First-principles data

HSE06 gives CsAgH3 (I4/mmm) a mean atomic volume of 19.7 A^3/atom.

PBEsol gives SrLi$_2$SiTe$_4$ (I$\bar{4}$2m) (+1.6% biaxial strain in the (001) plane) a mean atomic volume of 29.4 A^3/atom.

HSE06 gives CsRb$_2$KH$_4$ (P4/mmm) (-4.5% biaxial strain in the (001) plane) (remark: without LO-TO splitting) a highest-frequency Γ mode without LO–TO splitting of 743 cm^-1.

HSE06 predicts that YScIn2N4 (I4/mmm) (at 8 GPa) has a mean atomic volume of 12.3 A^3/atom.

PBEsol+DMFT gives Rh3PtAl4 (Pmmm) a largest long-lived d-shell local moment in the paramagnetic state of 0.044 μ_B, a largest equal-time local magnetic moment of any d shell of 1.115 μ_B and a quasiparticle mass enhancement 1/Z of 1.055.

LDA predicts that CuO (cupric oxide) (P4$_2$/mmc) (-2.4% uniaxial strain along [001]) has a mean atomic volume of 10.3 A^3/atom. Measurements on unstrained CuO (C2/c) find a volume of 9.85 Å³/atom (diffraction).

r2SCAN gives MgZnCd$_5$Te$_7$ (Cm) an enthalpy of formation of -0.63 eV per atom.

HSE06+D3(BJ) gives SrZnAsI (R$\bar{3}$m) a theoretical direct band gap of 1.361 eV.

PBEsol predicts that MgScCu (I4mm) has a stiffness matrix element C13 of 48.13 GPa, a stiffness matrix element C33 of 88.60 GPa, a stiffness matrix element C44 of 49.82 GPa, an isotropically averaged Drude plasma energy of 5.146 eV, an ω$_p$ (basal plane) of 5.140 eV and an ω$_p$ ∥ c of 5.158 eV.

r2SCAN gives Cd$_5$HgSe$_4$Te$_2$ (P3m1) (remark: without LO-TO splitting) a highest-frequency Γ mode without LO–TO splitting of 192 cm^-1.

r2SCAN predicts that In2GaAlAs4 (Amm2) (on the lattice of In2GaAlSb4) has a theoretical energy band gap of 0.00 eV.

AM05 gives InGa$_3$P$_3$Sb (P3m1) an incompressibility of 65 GPa.

r²SCAN+SOC predicts that InAl3P2SbAs (Amm2) (remark: doubtful: the gap is so narrow that the bands may be inverted) has a hole conductivity effective mass (directional harmonic mean) of 0.219 m_e.

PBEsol+SOC gives NdInOSe$_2$ (P4/nmm) (at 3 GPa) a theoretical energy band gap of 0.00 eV.

r2SCAN predicts that beta-Ga2O3 (C2/m) (-2.4% biaxial strain in the (100) plane) (remark: without LO-TO splitting) has a highest-frequency Γ mode without LO–TO splitting of 786 cm^-1. Measurements on Ga2O3 (C2/m) find a highest zone-centre phonon of 767 cm⁻¹ (at room temperature, by Raman scattering, on a single crystal).

r2SCAN gives Bi2O2Se (I4/mmm) an incompressibility of 87 GPa.

MACE-MPA-0 (machine-learned potential) predicts that YLiO$_2$ (R$\bar{3}$m) has a minimum optical phonon frequency ω$_{min}$ at the Γ point (imaginary modes negative) of 144.9 cm^-1.

SCAN gives TaNb$_2$N$_3$ (P6$_3$/mmc) an average DOS within approximately ±0.4 eV of the Fermi level of 0.208 states/eV per atom.

PBEsol gives HfSn$_2$SSe$_5$ (P3m1) a m$_e$* of 0.38 m_e.

r2SCAN predicts that O (oxygen) (P4$_2$/mnm) has a highest spin magnetic moment among all atomic sites of 0.587 μ_B.

r2SCAN gives Fe$_3$PbSi$_2$ (P$\bar{6}$m2) a density ρ of 7.513 g/cm3, an average nearest-neighbor distance of 2.476 Å, a unit-cell edge length a of 5.025 Å, a lattice constant c of 4.355 Å and an average nearest-neighbor distance at the 6-coordinate Si site of 2.543 Å.

MACE-MPA-0 (machine-learned potential) predicts that CdPtSn$_2$O$_6$ (Cmmm) (+1.5% uniaxial strain along [001]) has a mean atomic volume of 13.2 A^3/atom.

r2SCAN predicts that CeFeGe$_3$ (I4mm) (-1% uniaxial strain along [001]) (remark: without LO-TO splitting) has a highest-frequency Γ mode without LO–TO splitting of 329 cm^-1.

r²SCAN+SOC predicts that HfZrCS (P6$_3$mc) has an average DOS within approximately ±0.2 eV of the Fermi level of 0.193 states/eV per atom.

PBEsol gives TiS$_2$ (titanium disulfide) (Pa$\bar{3}$) a minimum optical phonon frequency ω$_{min}$ at the Γ point (imaginary modes negative) of -122.7 cm^-1.

PET-OMAD-S (machine-learned potential) predicts that Y2BiSbS6 (Pm) has a G$_{Hill}$ of 29.50 GPa, a polycrystalline Young's modulus (Hill) of 76.16 GPa, a maximum phonon frequency at Γ (simulation cell) of 323.4 cm^-1, a Poisson's ratio (Voigt–Reuss–Hill average) of 0.291, a polycrystalline P-wave velocity of 4.425 km/s and a transverse wave speed c$_T$ in a polycrystalline solid of 2.403 km/s.

PBEsol+D3(BJ)-ATM+SOC predicts that Na$_4$Au$_2$PAs (Amm2) has a mean atomic volume of 20.3 A^3/atom.

PBEsol gives La$_2$AuGe (Amm2) a density ρ of 8.549 g/cm3, an average nearest-neighbor distance of 2.995 Å, a unit-cell edge length a of 4.434 Å, a lattice parameter b of 4.283 Å, a lattice constant c of 11.20 Å and an average nearest-neighbor distance at the 9-coordinate Au site of 3.104 Å.

HSE12s gives FeCd$_2$Ag (P4/mmm) (+3% biaxial strain in the (001) plane) a theoretical energy band gap of 0.00 eV.

GFN1-xTB (tight binding) gives Al5As4Sb (I-4m2) (+1% uniaxial strain along [001], other dimensions held) an E$_{strain}$ of 0.625 meV/atom and a longitudinal stress in uniaxial tension (+) or compression (−) of 0.887 GPa.

HSE06 gives BaMg$_2$Cu$_2$ (I4/mmm) an average DOS within approximately ±0.2 eV of the Fermi level of 0.462 states/eV per atom.

TPSS predicts that CdMgSTe (Pmm2) has an enthalpy of formation of -0.82 eV per atom.